Computed values

* SrRhSn (space group P4/nmm), +3% uniaxial strain along [110]: r²SCAN V/N 26.1 Å³ per atom
* PdNb$_{2}$Si$_{2}$ (space group Immm, no. 71), +1.5% uniaxial strain along [100]: PET-OMat-S (machine-learned potential) V/N 15.6 Å³ per atom
* ZnPt$_{3}$ (space group Fmmm, no. 69): r²SCAN V/N 14.9 Å³ per atom [measured: ZnPt3 (Pm-3m): volume 14.75 Å³/atom (diffraction)]
* C49-titanium disilicide, +3% uniaxial strain along [001]: LDA V/N 13.9 Å³ per atom [measured: unstrained TiSi2 (Fddd): volume 14.14 Å³/atom (diffraction)]
* zinc-blende CdSe (space group F-43m), -2% biaxial strain in the (110) plane: HSE V/N 28.4 Å³ per atom [measured: unstrained CdSe (P63mc): volume 28.05 Å³/atom (diffraction)]
* Zn$_{3}$S$_{2}$Se (space group Cmc2$_{1}$, no. 36): HSE V/N 21.0 Å³ per atom
* SrRuIrAs2 (space group I-4m2): GGA-PBEsol V/N 19.5 Å³ per atom
* InV$_{2}$C (space group P6$_{3}$/mmc, no. 194): r²SCAN V/N 13.2 Å³ per atom
* Zn$_{2}$BeS$_{3}$ (space group R3m, no. 160): r²SCAN V/N 17.8 Å³ per atom
* Pd$_{5}$Mo (space group P$\bar{6}$2m, no. 189): r2SCAN+SOC V/N 14.8 Å³ per atom
* RuMoVTa (space group P4mm, no. 99): PET-MAD-S 1.6 (machine-learned potential) V/N 15.1 Å³ per atom
* Ba$_{2}$NF (space group R$\bar{3}$m, no. 166), at 8 GPa: r2SCAN+D4 V/N 20.3 Å³ per atom
* NiReB$_{2}$ (space group Amm2, no. 38): MACE-MPA-0 (machine-learned potential) (remark: doubtful: it relaxed to a cell whose proportions differ from the given one's by over 8%) V/N 9.0 Å³ per atom
* K2TiBr4Cl2 (space group I4/mmm): PET-OMat-S (machine-learned potential) V/N 31.7 Å³ per atom
* Ag$_{2}$MgGeS$_{4}$ (space group I$\bar{4}$2m, no. 121): SCAN V/N 22.2 Å³ per atom
* ordered InGa$_{0.5}$Al$_{0.5}$Sb$_{0.5}$As$_{2.5}$ (space group Cm, no. 8), +1.5% uniaxial strain along [001]: BEEF-vdW V/N 28.4 Å³ per atom
* L12 PtCo$_{3}$: HSEsol V/N 12.2 Å³ per atom
* Al$_{2}$GaNAs$_{2}$ (space group Imm2, no. 44): GGA-PBEsol V/N 18.1 Å³ per atom
* AuGeAs2 (space group C2/m), +1% biaxial strain in the (100) plane: HSE V/N 20.5 Å³ per atom
* SnPb$_{2}$STe$_{2}$ (space group Cm, no. 8): SG4 V/N 29.5 Å³ per atom
* Pd$_{4}$Se (space group P$\bar{4}$2$_{1}$c, no. 114), -3% biaxial strain in the (001) plane: SCAN+rVV10 V/N 15.2 Å³ per atom
* D022 titanium trialuminide: LDA V/N 15.1 Å³ per atom
* ordered TiPtGe$_{0.5}$Sn$_{0.5}$ (space group R3m, no. 160): rev-vdW-DF2 V/N 19.1 Å³ per atom
* CsRbLi4BiSb (space group Pmm2), pressure: 8 GPa: r²SCAN V/N 24.0 Å³ per atom
* V3Zn6Al2Ga (space group C2/m), -2.25% biaxial strain in the (001) plane: SOGGA11 V/N 14.5 Å³ per atom
* ZnRh2Pt (space group I4/mmm): AM05 V/N 13.7 Å³ per atom
* anatase titanium(IV) oxide: AM05 V/N 11.4 Å³ per atom [measured: volume 11.17 Å³/atom (diffraction)]
* InCu$_{2}$N (space group R$\bar{3}$m, no. 166): SevenNet-l3i5 (machine-learned potential) V/N 13.7 Å³ per atom
* ordered Sr$_{2}$Zn$_{0.5}$Cd$_{0.5}$PAs (space group Pm, no. 6): r²SCAN V/N 28.9 Å³ per atom
* InB$_{4}$N$_{5}$ (space group Imm2, no. 44): OFR2 V/N 7.4 Å³ per atom
* InGaAs2 (space group P3m1): SCAN V/N 25.5 Å³ per atom
* AlB$_{5}$N$_{6}$ (space group P3m1, no. 156), +2.25% biaxial strain in the (0001) plane: GFN1-xTB (tight binding) V/N 7.0 Å³ per atom